C6H2B2Cl2O4 (P-1): theory against experiment

Volume. Calculations give 13.51 Å³/atom with HSE06+D3, 12.94 Å³/atom with r2SCAN+D3(BJ)-ATM, 13.26 Å³/atom with HSE06+D3(BJ), 12.84 Å³/atom with r2SCAN+D4, 11.81 Å³/atom with DFT (LDA), 13.32 Å³/atom with vdW-DF2, 12.48 Å³/atom with rVV10 and 12.79 Å³/atom with r2SCAN+D3(BJ). Experiment gives 13.04 Å³/atom (100 K, diffraction).